First-principles data

KTaO3 (Pm-3m) by r2SCAN meta-GGA → calculated smallest direct gap 3.26 eV [measured: smallest direct gap = 4.15 eV (295 K, spectroscopic ellipsometry)]
BaPdTe$_2$ (Cmcm) by HSE06 hybrid DFT → calculated smallest direct gap 0.34 eV
In3SnPSe3 (P3m1) by HSE06 hybrid DFT → calculated smallest direct gap 0.89 eV
K$_2$NiS$_2$ (Immm) by HSE06 hybrid DFT → calculated smallest direct gap 3.08 eV
WMo$_2$Se$_6$ (P$\bar{6}$m2) by HSE06 hybrid DFT → calculated smallest direct gap 1.68 eV
MgTe$_2$O$_5$ (Pbcn) by r2SCAN meta-GGA → calculated smallest direct gap 2.74 eV
ZnIn$_2$I$_4$ (P2$_1$) by HSE06 hybrid DFT → calculated smallest direct gap 2.97 eV, calculated fundamental gap including spin–orbit effects 2.89 eV
LiCl$_3$·2H$_2$O (P1) by r2SCAN+rVV10 → calculated smallest direct gap 2.64 eV
GeI$_2$ (germanium(II) iodide) (Pnma) by HSE06 hybrid DFT → calculated smallest direct gap 2.78 eV [measured: GeI2 (P-3m1): band gap = 2.59 eV (optical measurement)]
BeGe2F6 (C2) by HSE06 hybrid DFT → calculated smallest direct gap 5.88 eV
AuAlSe$_2$ (I$\bar{4}$2d) by HSE06 hybrid DFT → calculated smallest direct gap 1.16 eV
BeThO$_3$ (P2$_1$) by r2SCAN+rVV10 → calculated smallest direct gap 4.91 eV
LiPH$_2$ (P$\bar{4}$2$_1$m) by r2SCAN+rVV10 → calculated smallest direct gap 3.37 eV
SnGeO$_3$ (R$\bar{3}$) by vdW-DF-cx → calculated smallest direct gap 3.02 eV
tetragonal LiYO$_2$ by HSE06 hybrid DFT → calculated smallest direct gap 6.08 eV
TlAlMo2O8 (P-3m1) by DFT (PBEsol) → calculated smallest direct gap 3.95 eV
AgAsS$_2$ (C2/c) by HSE06 hybrid DFT → calculated smallest direct gap 1.31 eV [measured: AgAsS2 (phase not stated): smallest direct gap = 2.14 eV (293 K, photoconductivity spectral maximum)]
12R-PbI2 (R-3m) by HSE06 hybrid DFT → calculated smallest direct gap 2.92 eV [measured: PbI2 (P-3m1): band gap = 2.5 eV]
BaHgSbH (P3m1) by HSE06 hybrid DFT → calculated smallest direct gap 0.53 eV, density 7.39 g/cm³, E$_{hull}$ (compound itself excluded from the hull) -10 meV atom⁻¹
KFe$_2$AsSe (Amm2) by HSE06 hybrid DFT → calculated smallest direct gap 1.75 eV
TlBi$_3$O$_4$Cl$_2$ (Amm2) by HSE06 hybrid DFT → calculated smallest direct gap 2.90 eV
K$_4$BeSb$_2$ (R$\bar{3}$m) by r2SCAN+rVV10 → calculated smallest direct gap 1.47 eV
K$_4$Ta$_4$Si$_3$O$_{18}$ (P$\bar{4}$3m) by HSE06 hybrid DFT → calculated smallest direct gap 5.48 eV, calculated fundamental gap including spin–orbit effects 5.27 eV
CaTeO$_3$ (calcium tellurite) (Pnma) by HSE06 hybrid DFT → calculated smallest direct gap 4.80 eV, density 4.71 g/cm³
hexagonal trisodium antimonide (P6$_3$/mmc) by HSE06 hybrid DFT → calculated smallest direct gap 1.00 eV, calculated fundamental gap including spin–orbit effects 0.81 eV [measured: band gap = 1.1 eV (hexagonal, n-type photocathode), band gap = 1.1 eV (hexagonal, Na3As type, n-type)]
Sn2P2S6 (R-3) by HSE06+D3 → calculated smallest direct gap 2.26 eV, density 3.56 g/cm³, E$_{hull}$ (compound itself excluded from the hull) 74 meV atom⁻¹ [measured: Sn2P2S6 (monoclinic, second modification): density = 3.6 g/cm³]
K$_5$BN$_2$Cl$_2$ (Immm) by r2SCAN meta-GGA → calculated smallest direct gap 1.20 eV
TiIrP (F-43m) by HSE06 hybrid DFT → calculated smallest direct gap 2.15 eV
InGa$_3$Te$_4$ (R3m) by HSE06+D3 → calculated smallest direct gap 1.11 eV, density 5.79 g/cm³, E$_{hull}$ (compound itself excluded from the hull) 18 meV atom⁻¹
GaSiS (R$\bar{3}$m) by HSE06 hybrid DFT → calculated smallest direct gap 1.87 eV
NaInS$_2$ (R$\bar{3}$m) by HSE06 hybrid DFT → calculated smallest direct gap 3.05 eV, density 4.00 g/cm³, E$_{hull}$ (compound itself excluded from the hull) -58 meV atom⁻¹
GeSi (P6$_3$mc) by r2SCAN meta-GGA → calculated smallest direct gap 0.99 eV